compound	symmetry	case	method	remark	result	measured
InTe	P63/mmc	-	MACE-MPA-0+D3(BJ) (machine-learned potential)	-	V/N 35 Å³ per atom	InTe (Fm-3m): volume 29.22 Å³/atom (diffraction)
GaN	-	(10-10) film, about 14 Å thick, with Al for the outermost Ga	PBE+D3	-	ionisation energy 5.4 eV	-
PtPdGeSi	P21/m	(001) surface, 6.1 Å film	GGA-PBEsol	-	work function φ 4.5 eV	-
Ga2AlP2As	Imm2	-	PBE0@PBE	-	computed band gap 2.8 eV	-
PbSiC2	P63mc	(11-20) slab, d_slab = 3.4 Å	GGA-PBE	-	EA 4.2 eV	-
Ga2AlAs3	P21	neutral Ga-on-Al antisite, 24-atom cell, from the pure elements	DFT-LDA	doubtful: it includes the strain energy of another functional's geometry	E_f 0.3 eV	-
IrPd2NiSi2	P3m1	(11-20) slab, d_slab = 5.9 Å	GGA-PBE	-	DOS within ~0.2 eV of EF 0.510 states/eV per atom	-
RbMgBO3	P63/mmc	neutral magnesium vacancy (VMg), calculated in a cell of 36 atoms	HSEsol	-	computed largest energy gap near the Fermi level 5.422 eV; computed E_LUMO − E_HOMO 0.117 eV; net spin magnetic moment per cell 1.981 μ_B; maximum atom-resolved spin moment 0.132 μ_B	-
Ta2NbAsC2	Pm	-	GGA-PBEsol	-	V/N 14 Å³ per atom	-
ordered Sc0.6In0.4N	C2/m	-	rev-vdW-DF2	-	CBM effective mass 0.52 mₑ	-
Ta	Im-3m	(1 1 0) slab, d_slab = 18.8 Å	GGA-PBEsol	-	work function φ 4.8 eV	work function 4.75 eV (single crystal, (110) face, thermionic emission)
L10 NiCu	P4/mmm	(110) surface, 5.2 Å film	GGA-PBEsol	-	γ_surf 2.3 J m-2	-
Mo2S2SeTe	P3m1	neutral S-on-Se antisite, under -3% of biaxial strain in the (0001) plane, 24-atom cell, from the pure elements	SevenNet-0+D3(BJ) (machine-learned potential)	-	E_f -0.6 eV	-
ordered WSe1.5Te0.5	C2/m	two-dimensional (2D) nanosheet, layer number N = 1	LAK	doubtful: it includes the strain energy of another functional's geometry	E_f -0.3 eV/atom	-
In2Al2As3Sb	Amm2	-	GGA-PBEsol	doubtful: the gap is so narrow that the bands may be inverted	hole eff. mass (directional harmonic avg.) 0.071 mₑ	-
In2GaAl3As6	C2/m	neutral indium vacancy (VIn), calculated in a cell of 36 atoms	DFT-LDA	-	DOS within ~0.4 eV of EF 0.408 states/eV per atom	-